C₃₄H₃₀N₄S₂ in P1̄, triclinic / r2SCAN+rVV10 / average partial charge on carbon by Bader partitioning: 0.11 e / average partial charge on hydrogen by Bader partitioning: 0.02 e / average partial charge on nitrogen by Bader partitioning: -1.23 e / average partial charge on sulfur by Bader partitioning: 0.38 e
SrCo2SbN in Cmcm / DFT (r2SCAN) / EFG tensor eigenvalue Vzz for Sr: -5.06 ×10²¹ V/m² / η of the EFG at Sr: 0.18 / magnitude of e²qQ/h at the Sr site: 37.3 MHz / frequency of the uppermost Sr NQR line: 6.21 MHz / EFG tensor eigenvalue Vzz for Co: 7.46 ×10²¹ V/m² / η of the EFG at Co: 0.31
Al1 Hf1 Pd1 Pt1 in F4̄3m, cubic / DFT (r2SCAN) / reflection dip wavelength λ_dip: 400 nm / reflectance R(λ_dip): 27 %
Ba2PtO4 in I4/mmm / DFT (r2SCAN) / ωp: 2.86 eV / Fermi-surface rms average of vF: 3.23 ×10⁵ m/s / bulk resistivity × electron mean free path: 25.9 ×10⁻¹⁶ Ω m² / plasma frequency along the direction where it is lowest: 0.32 eV / largest principal value of ωp: 3.49 eV / product of bulk resistivity and mean free path (ρ0λ) along the optimal axis: 17.5 ×10⁻¹⁶ Ω m²
Cu2Br3 in Imm2 / hybrid DFT (HSE06) / theoretical bandgap energy: 0.00 eV
P1 Rh2 Sr8 in C2/m, monoclinic / DFT (r2SCAN) / EFG tensor eigenvalue Vzz for Rh: -2.05 ×10²¹ V/m² / η of the EFG at Rh: 0.26 / EFG tensor eigenvalue Vzz for P: 2.66 ×10²¹ V/m² / η of the EFG at P: 0.09
Sr3Te4O11 in P-1 / DFT (r2SCAN) / average partial charge on strontium by Bader partitioning: 1.68 e / average partial charge on tellurium by Bader partitioning: 2.29 e / average partial charge on oxygen by Bader partitioning: -1.29 e
CuSeO₄·5H₂O in P1̄, triclinic / r2SCAN+rVV10 shifted to the HSE06 gap / refractive index at 589 nm at 17° to the c axis: 1.56 / index of refraction at 18° to the a-axis for a wavelength of 589 nm: 1.56 / refractive index at 589 nm in a direction 29° from the b axis: 1.57
Na2Ca2(CO3)3 in Amm2 / DFT (r2SCAN) / C–O nearest-neighbor distance: 1.28 angstrom / Na–O nearest-neighbor distance: 2.29 angstrom / Ca–O nearest-neighbor distance: 2.39 angstrom
Mn1 Pt1 S4 in C2/m, monoclinic / r2SCAN+rVV10 / EFG tensor eigenvalue Vzz for Mn: 1.20 ×10²¹ V/m² / η of the EFG at Mn: 0.26 / magnitude of e²qQ/h at the Mn site: 9.60 MHz / frequency of the uppermost Mn NQR line: 2.84 MHz
Br6 Na1 Rb1 U1 in P3̄1c, trigonal / r2SCAN+U / valence band edge splitting ΔEv between spin channels: 0.87 eV / opposite-spin CBM relative to the overall CBM: 1.00 eV
Ir6 Mn1 Ti5 in Immm, orthorhombic / DFT (r2SCAN) / K0: 234 GPa
Zr2PdGa2 in P4/mbm / DFT (r2SCAN) / K0: 136 GPa
Cr1 La1 Mo1 O6 in P3̄1c, trigonal / r2SCAN+U / electron band mass: 2.60 mₑ
1T'-TaTe2 in C2/m / r2SCAN+rVV10 / ωp: 2.29 eV / Fermi-surface rms average of vF: 3.97 ×10⁵ m/s / bulk resistivity × electron mean free path: 39.8 ×10⁻¹⁶ Ω m² / plasma frequency along the direction where it is lowest: 1.39 eV / largest principal value of ωp: 3.41 eV / product of bulk resistivity and mean free path (ρ0λ) along the optimal axis: 19.3 ×10⁻¹⁶ Ω m²; vs lab value: plasma energy = 2.83 eV (in the basal plane, 300 K, ab-plane reflectance)
Ca1 F6 Pd1 in R3̄m, rhombohedral / DFT (r2SCAN) / ∂Eg/∂p: 2.3 meV/GPa / theoretical band gap volume deformation potential: -0.16 eV / theoretical logarithmic volume derivative of the minimum direct bandgap: -0.56 eV / bulk modulus: 68.4 GPa